BaAg<sub>2</sub>PuCl<sub>8</sub> (P-1, triclinic) by r²SCAN+rVV10 → energy of formation -1.8 eV per atom
MoRu (Cmmm) by r2SCAN → energy of formation 0.0 eV per atom
La<sub>4</sub>FeSn<sub>8</sub> (Pmm2, orthorhombic) by r2SCAN → energy of formation -0.6 eV per atom
Th2Ni17-type Lu<sub>2</sub>Co<sub>17</sub> by r2SCAN → energy of formation -0.1 eV per atom
TiVGaN (P-3m1) by r2SCAN → energy of formation -1.1 eV per atom
Zr<sub>6</sub>RuSb<sub>2</sub> (P-62m, hexagonal) by r2SCAN → energy of formation -0.7 eV per atom
La<sub>2</sub>Rh<sub>4</sub>Ga<sub>3</sub> (Cmce, orthorhombic) by r2SCAN → energy of formation -0.9 eV per atom
RbTl<sub>2</sub>VI<sub>6</sub> (R3, rhombohedral) by r²SCAN+U+rVV10 → energy of formation -0.8 eV per atom
CsZnIn<sub>2</sub>Br<sub>5</sub> (I4/mcm, tetragonal) by r²SCAN+rVV10 → energy of formation -1.1 eV per atom
La<sub>2</sub>PdZn<sub>2</sub> (C2/m, monoclinic) by r2SCAN → energy of formation -0.5 eV per atom
Ni2Sn2Sb (P21/m) by r2SCAN → energy of formation -0.1 eV per atom
Cs8Au3Cl4 (C2/m) by r²SCAN+rVV10 → energy of formation -1.3 eV per atom
PtGa (P63/mmc) by r2SCAN → energy of formation -0.7 eV per atom [experiment: PtGa (P213): formation enthalpy -115 kJ/mol (give or take 0.024, by direct synthesis calorimetry)]
Hf<sub>4</sub>AlSn (I422, tetragonal) by r2SCAN → energy of formation -0.4 eV per atom
Bi<sub>2</sub>FeHfO<sub>6</sub> (P2<sub>1</sub>/c, monoclinic) by r²SCAN+U → energy of formation -2.1 eV per atom
BiO<sub>2</sub> (I4<sub>1</sub>/amd, tetragonal) by r2SCAN → energy of formation -1.0 eV per atom